Lattice constant a: calculated and measured

### Dy3CoGaS7 (P63)
| source | value | notes |
|---|---|---|
| PBE | 9.52 Å | calculated |
| lab | 9.531 Å | powder XRD |

### C15 EuIr2
| source | value | notes |
|---|---|---|
| PBEsol | 7.55 Å | calculated |
| lab | 7.566 Å | C15 Laves phase (Cu2Mg type) |
| lab | 7.565 Å | X-ray diffraction |

### half-Heusler LiMgAs
| source | value | notes |
|---|---|---|
| PBEsol | 6.153 Å | calculated |
| PBE | 6.204 Å | calculated |
| r2SCAN | 6.157 Å | calculated |
| lab | 6.21 Å | - |

### LaH3 (Fm-3m)
| source | value | notes |
|---|---|---|
| PBEsol | 5.501 Å | calculated |
| r2SCAN | 5.564 Å | calculated |
| PBE | 5.563 Å | calculated |
| lab | 5.604 Å | face-centred cubic |
| lab | 5.6 Å | BiF3 type (D03) |

### C15 ScNi2
| source | value | notes |
|---|---|---|
| r2SCAN | 6.848 Å | calculated |
| LDA | 6.73 Å | calculated |
| HSE06 | 6.879 Å | calculated |
| lab | 6.926 Å | C15 Cu2Mg type |

### Eu2ZnGe2OS6 (P-421m)
| source | value | notes |
|---|---|---|
| PBEsol | 9.26 Å | calculated |
| LDA | 9.154 Å | calculated |
| HSE06 | 9.442 Å | calculated |
| lab | 9.397 Å | powder XRD |

### delafossite KCeS2
| source | value | notes |
|---|---|---|
| PBEsol | 4.142 Å | calculated |
| lab | 4.223 Å | α-NaFeO2 type, X-ray diffraction |

### Bi2O3 (P-4b2)
| source | value | notes |
|---|---|---|
| r2SCAN | 8.253 Å | calculated |
| lab | 7.743 Å | diffraction |

### CsCl-type YIr
| source | value | notes |
|---|---|---|
| HSE06 | 3.409 Å | calculated |
| PBEsol | 3.384 Å | calculated |
| LDA | 3.358 Å | calculated |
| lab | 3.4 Å | - |

### Pt (Fm-3m)
| source | value | notes |
|---|---|---|
| r2SCAN | 3.943 Å | calculated |
| HSE06 | 3.934 Å | calculated |
| PBEsol | 3.917 Å | calculated |
| lab | 3.92 Å | cubic |
| lab | 3.925 Å | Diffraction standard quoted from the ICSD |
| lab | 3.923 Å | cubic, 300 K |

### ZrV2 (P63/mmc)
| source | value | notes |
|---|---|---|
| r2SCAN | 5.254 Å | calculated |
| lab | 5.28 Å | MgZn2 type (C14) |

### SrBe2N2 (I4/mcm)
| source | value | notes |
|---|---|---|
| r2SCAN | 5.6 Å | calculated |
| PBEsol | 5.601 Å | calculated |
| HSE06 | 5.584 Å | calculated |
| lab | 5.621 Å | diffraction |
| lab | 5.621 Å | diffraction |